{"compound": "perovskite CaHfS3", "method": "DFT (LDA)", "computed maximum bandgap in the neighbourhood of the Fermi energy [eV]": 1.357, "computed HOMO-LUMO gap [eV]": 1.357}
{"compound": "AgAuH6Rb2", "space_group": "I4/mmm", "system": "neutral silver vacancy, 40-site supercell, all Δμ = 0 relative to the elemental phases", "method": "DFT (r2SCAN)", "formation energy [eV]": 1.60}
{"compound": "ordered Rb0.5K0.5PtO2(010) slab", "space_group": "Amm2", "system": "thickness t = 7.1 Å", "method": "DFT-PBEsol", "average DOS within approximately ±0.2 eV of the Fermi level [states/eV per atom]": 0.534}
{"compound": "O6V2W(001) slab", "space_group": "P4_2/mnm", "system": "thickness t = 12.9 Å", "method": "DFT-PBEsol", "surface energy per unit area [J/m2]": 1.34}
{"compound": "BaRh2Zn", "space_group": "R-3m", "method": "MACE-MPA-0 (machine-learned potential)", "E_f [eV atom⁻¹]": -0.29}
{"compound": "Y2Cu4GaAl3", "space_group": "C222", "method": "DFT (LDA)", "average DOS within approximately ±0.4 eV of the Fermi level [states/eV per atom]": 0.491}
{"compound": "Si2Sr", "space_group": "R-3m", "system": "neutral strontium vacancy, periodic cell with 24 atoms", "method": "rev-vdW-DF2", "average DOS within approximately ±0.4 eV of the Fermi level [states/eV per atom]": 0.215}
{"compound": "Rh5Pt2", "space_group": "I4/mmm", "system": "neutral Rh vacancy (site 1 of 3), 35-atom cell, Rh-rich", "method": "DFT-PBEsol", "formation energy [eV]": 2.19}
{"compound": "Y8Si3Ge5O28", "space_group": "P1", "method": "DFT (LDA)", "remark": "doubtful", "hole conductivity effective mass (directional harmonic mean) [m₀]": 4.943}
{"compound": "GaSb(100) slab", "space_group": "I-4m2", "system": "thickness t = 5.5 Å", "method": "HSEsol", "computed band gap [eV]": 0.00, "expt.": "bulk GaSb (zincblende, F-43m): band gap 0.7 eV (300 K)"}
{"compound": "InNi2O6Ti", "space_group": "R3", "method": "PET-OMat-S (machine-learned potential)", "V/N [Å^3/atom]": 10.8}
{"compound": "CuO8P2Zn2(001) slab", "space_group": "P-1", "system": "thickness t = 18.4 Å", "method": "DFT-PBEsol", "surface energy per unit area [J/m2]": 0.30}
{"compound": "Co3Pd2Pt", "system": "thin film exposing the (100) face, ca. 11 Å thick, in the ordered crystal's own setting", "method": "DFT-PBEsol", "average DOS within approximately ±0.2 eV of the Fermi level [states/eV per atom]": 1.150, "spin polarization P close to the Fermi level [%]": -69.88, "maximum atom-resolved spin moment [μ_B]": 1.995}
{"compound": "AgBO2", "space_group": "I-42d", "system": "phosphorus incorporated on the oxygen sublattice, on 1 of 16 sublattice sites", "method": "DFT (r2SCAN)", "total spin moment per cell [μ_B]": 1, "maximum atom-resolved spin moment [μ_B]": 0.153}
{"compound": "Cr3Ge2Mn5Si2W4", "space_group": "Fmm2", "method": "DFT (r2SCAN)", "remark": "doubtful: a missing or small moment may come from starting with too little spin, or none", "enthalpy of mixing ΔH_mix from the P4/mmm end members W2Mn4GeSi and W2Cr4GeSi [meV per atom]": 41.98}
{"compound": "HfO4Zn2(010) slab", "space_group": "Pbam", "system": "thickness t = 14.4 Å", "method": "SevenNet-0 (machine-learned potential)", "surface energy per unit area [J/m2]": 0.39}
{"compound": "MoNb2Zn", "space_group": "P4/mmm", "method": "PET-OMat-S (machine-learned potential)", "compression modulus [GPa]": 163}
{"compound": "ordered In0.5Ga0.5S(001) slab", "space_group": "C2/c", "system": "thickness t = 11.9 Å", "method": "DFT (r2SCAN)", "ionization energy [eV]": 5.11}
{"compound": "Al3Ga2O8(100) slab", "space_group": "C2/m", "system": "thickness t = 4.5 Å", "method": "HISS", "average DOS within approximately ±0.2 eV of the Fermi level [states/eV per atom]": 0.420}
{"compound": "AlCo3Nb2", "space_group": "P6_3/mmc", "method": "BEEF-vdW", "average DOS within approximately ±0.4 eV of the Fermi level [states/eV per atom]": 1.331}
{"compound": "C3Ti2V2(001) slab", "space_group": "C2/m", "system": "thickness t = 4.9 Å", "method": "hybrid DFT (HSE06)", "computed band gap [eV]": 0.00}
{"compound": "CuSn2(001) slab", "space_group": "Pnma", "system": "thickness t = 17.6 Å", "method": "DFT (LDA)", "average DOS within approximately ±0.2 eV of the Fermi level [states/eV per atom]": 0.392}
{"compound": "Al3CrO8Zn2", "space_group": "R-3m", "system": "neutral oxygen self-interstitial, periodic cell with 28 atoms", "method": "DFT (r2SCAN)", "maximum change in position of a host atom [Å]": 0.867}
{"compound": "Hf2CoSn", "space_group": "P21/m", "system": "(100) surface, 16.3 Å film", "method": "SG4", "WF [eV]": 4.16}
{"compound": "MoSi2-type AlCr2", "system": "zirconium incorporated on the aluminum sublattice, on 1 of 9 sublattice sites", "method": "hybrid DFT (HSE06)", "average DOS within approximately ±0.4 eV of the Fermi level [states/eV per atom]": 0.463}
{"compound": "AlGeLa", "space_group": "P6_3/mmc", "system": "zirconium incorporated on the lanthanum sublattice (site 1 of 2), on 1 of 12 sublattice sites", "method": "r2SCAN+SOC", "average DOS within approximately ±0.4 eV of the Fermi level [states/eV per atom]": 0.393}
{"compound": "C4Ti7V", "space_group": "R3m", "method": "hybrid DFT (HSE06)", "E_f [eV atom⁻¹]": -0.76}
{"compound": "Re3S4TaTe4", "space_group": "R3m", "system": "indium incorporated on the tantalum sublattice, on 1 of 4 sublattice sites", "method": "DFT-PBEsol", "average DOS within approximately ±0.4 eV of the Fermi level [states/eV per atom]": 0.398}
{"compound": "Hf5Si3", "space_group": "P6_3/mcm", "system": "magnesium incorporated on the hafnium sublattice (15-fold site), on 1 of 20 sublattice sites", "method": "DFT-PBEsol", "average DOS within approximately ±0.4 eV of the Fermi level [states/eV per atom]": 0.477}
{"compound": "Hf2NiPtSi2", "space_group": "R3m", "method": "hybrid DFT (HSE06)", "electron effective mass [m₀]": 0.99}
{"compound": "Hf2NbGa", "space_group": "P4/mmm", "system": "(110) surface, 12.1 Å film", "method": "BEEF-vdW", "WF [eV]": 4.50}
{"compound": "V2AuS4", "space_group": "Imm2", "system": "(100) surface, 4.7 Å film", "method": "DFT (r2SCAN)", "WF [eV]": 4.97}